Task: estimate the mBJ result for GaAlAs2 (P3m1, #156).
Answer: theoretical Eg 1.57 eV

Q: What does LDA give for YSc3AlN5 (Cm, #8) (remark: doubtful: the gap is so narrow that the bands may be crossed or inverted)?
A: The theoretical Eg is 0.10 eV.

Q: What does LDA give for a 2D sheet of GeSb2Se2Te2?
A: The theoretical Eg is 0.22 eV.

Task: estimate the GW (G0W0 from PBE) result for Ga2PSb (P-4m2, #115) (biaxial ε∥ = +1.5%, (001) plane).
Answer: theoretical Eg 0.58 eV

Experiment gives In5P2As3 (alloy, F-43m) a band gap of 0.79 eV (film, 77 K, photoluminescence).
Task: estimate the r²SCAN result for In5P2As3 (R3m, #160).
Answer: theoretical Eg 0.38 eV

Q: What does HSE06 give for ZrTiS3Se (P3m1) (+5.4% shear strain between [1-100] and [0001])?
A: The theoretical Eg is 0.66 eV.

As measured, SnSe2 (P-3m1) has a band gap of 1.0 eV (n-type).
Task: estimate the LDA result for SnSe2 (Ibam) (+1.5% uniaxial strain along [100], other dimensions held).
Answer: theoretical Eg 0.50 eV

Q: What does r2SCAN+D4 give for a sheet of BiSbTe3 (+3% biaxial strain in its plane)?
A: The theoretical Eg is 0.74 eV.

Q: What does PBE give for In2AlPSb2 (Cm, #8) (biaxial ε∥ = +0.8%, (001) plane)?
A: The theoretical Eg is 0.00 eV.

Experiment gives WMoS2Se2 (alloy, P63/mmc) an optical gap of 1.74 eV (nanostructure, UV-Vis absorbance).
Q: What does HSE06@PBE give for WMoS2Se2 (P3m1, #156) (biaxial ε∥ = +0.5%, (0001) plane)?
A: The theoretical Eg is 1.15 eV.

Q: What does PBE0@PBE give for Mg7ZnO8 (P2/m, #10) (pressurized to 1.5 GPa)?
A: The theoretical Eg is 6.27 eV.

In the lab, Mg0.25Zn0.75O (alloy, wurtzite, P63mc) shows a band gap of 3.8 eV (film, 300 K, optical absorption).
Q: What does PBE give for MgZn3O4 (Cm, #8) (uniaxial strain ε = +2% along [001])?
A: The theoretical Eg is 1.24 eV.

Q: What does HSE06@PBE give for PbSiC2 (P63mc)?
A: The theoretical Eg is 1.50 eV.

Q: What does optB88-vdW give for GaB2N2As (Cm, #8)?
A: The theoretical Eg is 0.40 eV.

Task: estimate the PBEsol result for Mn2CoNi (P4/mmm).
Answer: theoretical Eg 0.00 eV

In experiments on LiInO2 (I41/amd), the optical gap is 4.0 eV (from a Tauc plot, at an unstated temperature, by diffuse reflectance, on a powder).
Q: What does GW (G0W0 from PBEsol) give for LiInO2 (P4/nmm, #129) (biaxial ε∥ = +0.75%, (001) plane)?
A: The theoretical Eg is 2.64 eV.